Simulation summary

B1 sodium chloride, +2.25% biaxial strain parallel to (110) | GW (G0W0@PBE) | calculated energy band gap: 7.84 eV [measured: unstrained NaCl (Fm-3m): band gap = 8.5 eV]
Zr2Zn3Al3 (Pmmm), +1.5% biaxial strain in the (100) plane | DFT-HSE06 | calculated energy band gap: 0.00 eV
Ge2MnSe4 (C2/m, monoclinic), uud state | DFT-HSE06 | calculated energy band gap: 0.00 eV
Cr2BiTe6 (P-31m) | DFT-PBEsol | calculated energy band gap: 0.00 eV
GeMoSi2Ti4 (Cmmm, orthorhombic) | DFT-HSE06 | calculated energy band gap: 0.00 eV
AuInS2 (P42/m, tetragonal), -0.5% biaxial strain parallel to (001) | DFT-HSE06 | calculated energy band gap: 3.75 eV
Sc6SeTe8 (P3m1), +2% biaxial strain in the (0001) plane | rSCAN | calculated energy band gap: 0.83 eV
TiTaCo (Fmmm), +4.5% biaxial strain in the (010) plane | DFT-r2SCAN | calculated energy band gap: 0.00 eV
KP3O8 (C2/m) | DFT-HSE06 | calculated energy band gap: 7.00 eV
GeMg3S2Se2 (Cmmm, orthorhombic) | DFT-r2SCAN | calculated energy band gap: 1.53 eV
In2Ir4MoW (P4/mmm, tetragonal) | TM | calculated energy band gap: 0.00 eV
SnZrO3 (P4mm), +0.5% uniaxial strain along [110] | DFT (LDA) | calculated energy band gap: 1.32 eV
CoFeNi14 (Amm2, orthorhombic) | DFT-HSE06 | calculated energy band gap: 0.00 eV
CdHgS4Sn2 (I-42m, tetragonal) | DFT-HSE06 | calculated energy band gap: 0.87 eV
B5Ga2N6P (R3m, rhombohedral), (0001) biaxial strain, ε∥ = +2%, ε⊥ = 0 | DFT-r2SCAN | calculated energy band gap: 0.34 eV
Ti4RuFe3 (I4/mmm), I4/mmm order with 50% unlike pairs | MS-PBEl | calculated energy band gap: 0.00 eV
Pb5SrTe6 (C2/m, monoclinic), +3% biaxial strain parallel to (001) | DFT-HSE06 | calculated energy band gap: 1.34 eV
Rb2MnCl6 (Fm-3m), spins up-up-down-down | DFT-HSE06 | calculated energy band gap: 2.28 eV
CdPb3Se2Te2 (R3m, rhombohedral) | mBEEF | calculated energy band gap: 0.74 eV
La8Cu2Ag (C2/m), -2.4% biaxial strain in the (010) plane | DFT-HSE06 | calculated energy band gap: 0.00 eV
BCrF6In (P1, triclinic), parallel magnetic moments | DFT-HSE06 | calculated energy band gap: 3.67 eV
C12H6N2O2S2 (P21/c, monoclinic), external pressure of 4 GPa | rev-vdW-DF2 | calculated energy band gap: 0.88 eV
KAg2AsCl6 (R3), on the lattice of KAg2SbCl6 | TASK | calculated energy band gap: 3.52 eV
AgAlZrSe4 (I-4) | HSE03 | calculated energy band gap: 2.22 eV